Computed values

formula, symmetry, system, theory, result, observed
ZrRhSi, Pnma, -, r2SCAN meta-GGA, ρ_calc 7.69 g/cm³; cohesive energy per atom 6.43 eV/atom; N(E_F) 0.61 per eV per atom, -
HgWF6, R-3, -, HSE06 under pressure (with r²SCAN's cells and pressures), volume deformation potential a_V of the smallest direct HSE06 gap 1.58 eV, -
Na3AgO2, Ibam, -, r²SCAN+rVV10, calculated energy band gap 1.5 eV, -
KBOS, Cc, -, r²SCAN+rVV10, ρ_calc 2.00 g/cm³; cohesive energy per atom 5.07 eV/atom, -
LiMnVO4, Cmcm, -, r2SCAN meta-GGA, ρ_calc 3.76 g/cm³; energy relative to competing phases -2 meV per atom; cohesive energy per atom 5.42 eV/atom, -
CsBaAs, P4/nmm, -, GGA-PBE, net magnetization 0.0 μB per atom, -
BiXeBr3, Fd-3m, -, r²SCAN+rVV10, E_form -0.6 eV/atom, -
B2AsN, I-42d, -, r2SCAN meta-GGA, ρ_calc 4.91 g/cm³; energy relative to competing phases 599 meV per atom; cohesive energy per atom 5.16 eV/atom, -
CsLuI4, I-4, -, r²SCAN+rVV10, ρ_calc 4.85 g/cm³; energy relative to competing phases 138 meV per atom; cohesive energy per atom 3.38 eV/atom, -
lithium hexafluorophosphate (LiPF6), Fm-3m, -, PBE0, net magnetization 0.0 μB per atom, -
NiCrOs2O8, Cmmm, -, r2SCAN meta-GGA, maximum magnetic moment on an individual atom 2.25 Bohr magnetons; saturation magnetization 0.25 T; abs(P(E_F)) 1 %; energy change from FM to the most stable non-FM ordering -20 meV per magnetic atom, -
barium ferrate (BaFeO4), I4_1/a, -, r2SCAN meta-GGA, calculated minimum direct energy gap 1.60 eV, -
Tl2TcBr6, Fm-3m, -, r2SCAN meta-GGA, net magnetization 0.0 μB per atom, -
Mo2Re2C3, P63/mmc, -, GGA-PBE, cell volume per atom 11 Å^3/atom, -
cesium tetrachlorogallate (CsGaCl4), I-4, -, HSE06 hybrid DFT, calculated minimum direct energy gap 6.05 eV, -
HgCdSe2, P-4m2, -, r²SCAN+rVV10, shear modulus G 13 GPa; modulus of elasticity in tension 37 GPa, -
Heusler Mn2VAl, Fm-3m, -, GGA-PBEsol, net magnetization 0.5 μB per atom, saturation moment per atom = 0.455 μB (L2_1)
ZrSeCl2, Pnma, -, r2SCAN meta-GGA, calculated energy band gap 1.9 eV, -
potarite (PdHg), -, -, r2SCAN meta-GGA, cell volume per atom 17 Å^3/atom, volume = 16.91 Å³/atom (diffraction)
CrTiBr6, P-31c, -, a test of r²SCAN+rVV10's magnetic order (no splitting calculated), mean altermagnetic spin-splitting energy calculated with the HSE06 hybrid functional 0.000 eV, -
CaCo2As2, I4/mmm, -, r2SCAN meta-GGA, E_form -0.6 eV/atom, -
V2O2(SO4)3, C2, -, r²SCAN+U+rVV10, net magnetization 0.0 μB per atom, -
K3SrTlSn3, P-1, -, r2SCAN meta-GGA, E_form -0.4 eV/atom, -
NH4SnI5, P-42m, no spin, r2SCAN meta-GGA, calculated minimum direct energy gap 1.82 eV, -